First-principles data

Task: estimate the PBEsol result for NbRu2Al (#123).
Answer: near-Fermi-level density of states (DOS, window half-width ≈ 0.2 eV) 0.312 states/eV per atom and average band velocity magnitude at E_F 4.411 10⁵ m/s

Task: estimate the PBEsol result for ordered Mg0.375Zn0.625O (#6) (Pm order with 54% unlike pairs).
Answer: mass density 4.620 g/cm³, ⟨d_NN⟩ 1.969 angstrom, lattice parameter a 7.634 angstrom, unit-cell edge length b 3.264 angstrom, cell parameter along the c axis 7.637 angstrom and cell angle beta (conventional cell) 94.58 degrees

Q: What does r²SCAN+rVV10 give for graphite (C) (P63/mmc) (-1% biaxial strain in the (0001) plane) (remark: without LO-TO splitting)?
A: The top zone-centre optical mode is 1663 cm^-1.
Experiment gives unstrained C (graphite, P63/mmc) a highest zone-centre phonon of 1588 cm⁻¹ (E1u infrared-active mode, infrared spectroscopy).

Q: What does BLYP give for Au4InGe (P-6m2) (remark: doubtful: it includes the strain energy of another functional's geometry)?
A: The enthalpy of formation is 0.08 eV per atom.

Q: What does PBE give for monoclinic Fe3Se4 (C2/m) (spins alternating (010) planes)?
A: The theoretical band gap E_g is 0.00 eV.
As measured, Fe3Se4 (C2/m) has a band gap of 0 eV (metallic, no gap).

Task: estimate the r²SCAN+D3(BJ) result for zinc-blende ZnS (F-43m) (-1% uniaxial strain along [110]).
Answer: theoretical minimum vertical band gap 2.792 eV
In experiments on unstrained ZnS (sphalerite, F-43m), the band gap is 3.6 eV.

Task: estimate the PBEsol result for B2 MgAg.
Answer: lattice parameter a 3.283 angstrom, mass density 6.202 g/cm³ and ⟨d_NN⟩ 2.843 angstrom
In the lab, it shows a = 3.305 Å (CsCl type (B2)) and a density of 6.042 g/cm³ (single crystal, 298 K).

Task: estimate the PBEsol result for Ag (Fm-3m) (at 3 GPa).
Answer: near-Fermi-level density of states (DOS, window half-width ≈ 0.2 eV) 0.258 states/eV per atom, average band velocity magnitude at E_F 14.33 10⁵ m/s and temperature of fusion (T_fus) 1365 K
Experimentally, Ag (fcc, Fm-3m) at ambient pressure has a melting point of 1235 K.

Task: estimate the MACE-MPA-0 (machine-learned potential) result for MnCoB2 (#31) (remark: without LO-TO splitting).
Answer: top zone-centre optical mode 703 cm^-1

Task: estimate the MEAM (force field) result for PtAl (R-3m).
Answer: elastic Debye temperature θ_D 265.2 K

Task: estimate the PBEsol result for ordered Al0.5Ga0.5As (#6).
Answer: electron band mass 0.08 m_0

Task: estimate the HSE06 result for CuP2BiSe6 (P-31c).
Answer: theoretical band gap E_g 1.57 eV
As measured, it has a band gap of 1.2 eV (powder, 295 K, diffuse reflectance).

Q: What does HSE06@PBE give for CaZn2As2 (P-3m1)?
A: The theoretical minimum vertical band gap is 1.173 eV.

Task: estimate the WC result for Pb2MgBr6 (#164).
Answer: hole effective mass (harmonic mean over directions) 1.357 m_0

Task: estimate the rev-vdW-DF2 result for ordered Mo0.75W0.25S2 (#25) (+1.6% biaxial strain in the (010) plane, other dimensions held) (remark: doubtful).
Answer: electron band mass 0.64 m_0

Task: estimate the PBEsol result for a nanosheet of CrTaSe4 (+1.6% uniaxial strain along a shortest lattice vector).
Answer: lattice parameter a 3.501 angstrom, unit-cell edge length b 5.852 angstrom, ⟨d_NN⟩ 2.499 angstrom, geometric thickness (center to center of the outermost atoms) 3.193 angstrom, minimum distance from Ta to its nearest neighbors 2.549 angstrom and longest center-to-vertex distance in the Ta coordination polyhedron 2.581 angstrom